Calculated properties

compound; space group; system; experiment; functional; remark; calculated band gap [eV]
Na2CaOF2; P4/mmm; -0.5% biaxial strain in the (001) plane; -; HSE06@PBE; -; 3.81
NbS4W; P-6m2, no. 187; biaxial ε_∥ = +1%, (0001) plane; -; DFT-LDA; -; 0.00
Ge3Si2; R3m; -1.5% biaxial strain in the (100) plane; Si0.4Ge0.6 (alloy, amorphous): optical gap = 1.41 eV (film, hydrogenated alloy); DFT (PBEsol); doubtful: the gap is so narrow that the bands may be crossed or inverted; 0.14
CrN3Sr2; P-1, no. 2; at 3 gigapascals; -; HSEsol; -; 1.86
chalcopyrite magnesium silicon nitride; -; -; MgSiN2 (wurtzite-type superstructure, orthorhombic, Pna21): band gap = 5.6 eV (powder, X-ray absorption and emission spectroscopy); DFT (PBEsol); -; 3.34
C2Ge2Si3Sn; Cmm2, no. 35; at 5 gigapascals; -; TPSS; -; 0.00
GaN3Sc2; P-3m1, no. 164; -; -; DFT (PBEsol); -; 0.75
CaH2InN; P-6m2, no. 187; -; -; rev-vdW-DF2; -; 0.52
Bi2ClLaO4; P4/mmm, no. 123; -; Bi2ClLaO4 (P21/c): band gap = 2.79 eV (powder, optical absorption edge); GW (G₀W₀@PBE); -; 1.92
C4SiSn3; P-43m, no. 215; biaxial ε_∥ = +1%, (001) plane; -; GW (G₀W₀@PBEsol); -; 2.08
Hf2O8SiZr; Pmm2, no. 25; -; -; DFT (PBE); -; 1.65
HfPtSe4; C2/m, no. 12; biaxial ε_∥ = +1%, (100) plane; -; r2SCAN+rVV10; -; 0.22